First-principles data

PBEsol run on alumina in R3m finished: frequency of the lowest Γ-point optical mode (negative values denote imaginary frequencies) = 224.6 cm^-1
PBE run on In2GaSb3 in I-4m2 finished: cell parameter a = 4.596 angstrom, lattice constant c = 19.49 angstrom, mass per unit volume = 5.362 g/cc, average nearest-neighbor distance = 2.794 angstrom, minimum first-shell distance around In = 2.852 angstrom, longest In–neighbour distance in the first coordination sphere = 2.857 angstrom
WC run on CrTaC2 in P4/mmm finished: near-Fermi-level density of states (DOS, window half-width ≈ 0.2 eV) = 0.563 states/eV per atom, average Fermi velocity = 3.186 10⁵ m/s, spin polarization P close to the Fermi level = 46.03 %, highest spin magnetic moment among all atomic sites = 2.102 μB
BLYP run on Zr6BSnSi in P-6 finished: near-Fermi-level density of states (DOS, window half-width ≈ 0.2 eV) = 0.757 states/eV per atom
HSE06 run on lead selenide, sheet, +2% in-plane biaxial strain finished: electron affinity (EA) = 3.07 eV
HSE06@PBE run on Mg3CdZn2O6 in P3m1 finished: calculated VBM–CBM gap = 2.15 eV
PBE run on LiPF6 in R-3, +1% biaxial strain in the (0001) plane finished: cell parameter a = 5.118 angstrom, lattice constant c = 12.76 angstrom, mass per unit volume = 2.614 g/cc, average nearest-neighbor distance = 1.689 angstrom, minimum first-shell distance around P = 1.633 angstrom, longest P–neighbour distance in the first coordination sphere = 1.633 angstrom [experiment: unstrained LiPF6 (R-3): a = 4.932, c = 12.658 Å (single crystal, single-crystal XRD), density = 2.84 g/cm³]
Stillinger-Weber (force field) run on ordered CdS0.25Se0.25Te0.5 in P3m1, uniaxial [0001] strain of +2% finished: mean atomic volume = 30.2 Å³ per atom